First-principles data

Y2In2Se5 (space group P-3m1), (0001) surface by r²SCAN+rVV10 -> work function φ 5.81 eV
WMgLaNaO₆ (space group C2/m) by DFT-r2SCAN -> mean atomic volume 12.0 Å3/atom [expt.: volume = 12.05 Å³/atom (diffraction)]
perovskite SrIrO3 (space group Pnma) by r²SCAN, with independent particles -> extinction coefficient k of the film at 365 nm 1.15, thin-film refractive index (n) at λ = 365 nm 1.68
yavapaiite-type BaGeP₂O₈ by DFT-HSE06 -> calculated Eg^dir 6.65 eV, ρ 4.20 g/cm3, signed distance to the hull of all other phases (positive above) -33 meV atom⁻¹
Zn4SeS3 (space group R3m) by Boltzmann equation in r²SCAN+rVV10 -> off-diagonal share of the lattice thermal conductivity at 300 K from r2SCAN Boltzmann transport 1.54 %, ratio of maximum to minimum directional lattice thermal conductivity at 300 K from the Boltzmann transport equation with the r2SCAN functional 1.11, r2SCAN BTE phonon thermal conductivity κph in the direction of poorest heat conduction at 300 K 17.88 W m⁻¹ K⁻¹, mean fractional phonon linewidth at T = 300 K from r²SCAN Boltzmann transport calculations 1.55 %, average κL at 300 K (BTE, r2SCAN) 19.14 W m⁻¹ K⁻¹
grattarolaite (Fe₃O₇P) by Boltzmann equation in the hybrid HSE06 (remark: without scattering by spins) -> κL,max/κL,min at 300 K (HSE06, BTE) 1.00, HSE06 Boltzmann-transport lattice thermal conductivity κl along the poorest-conducting direction at 300 K 5.21 W m⁻¹ K⁻¹, directionally averaged HSE06 κL at 300 K 5.21 W m⁻¹ K⁻¹
PtCd₆O₈ (space group Fm-3m) by DFT-r2SCAN -> modulus of elasticity in shear 49 GPa, elastic modulus (E) 130 GPa
MnCdCa₆O₈ (space group P4/mmm) by r²SCAN+U -> K0 124 GPa
L21 AlTiCu₂ by DFT-r2SCAN -> λ × mean-squared phonon energy from r2SCAN (SOC correction included, if any) 128 meV², logarithmic average phonon frequency ω_log 16.9 meV
Zn₄TeSe₂S (space group I-42m) by r²SCAN+rVV10 with the gap of HSE06, with independent particles -> largest principal value of the long-wavelength refractive index n∞ 2.51, single-oscillator energy E0 5.8 eV
ScBiS₃ (space group R3c) by r²SCAN's bands fitted to HSE06's (with spin-orbit coupling) -> band-gap energy of the bands employed, from HSE06 with spin-orbit coupling (SOC) 1.62 eV
MgCdSe2 (space group Pna21) by DFT-HSE06 -> mean atomic volume 27.6 Å3/atom
GaAgSeS (space group Cc) by DFT-HSE06 -> magnetic moment per atom 0.00 μB per atom
Sr4Pd5Zn3 (space group Pm) by DFT-r2SCAN -> K0 61 GPa
Mg3TeO6 (space group R-3) by DFT-r2SCAN -> ε_elec from r2SCAN 3.11
C12A7 electride (Al₇Ca₆O₁₆) by DFT-r2SCAN -> K0 105 GPa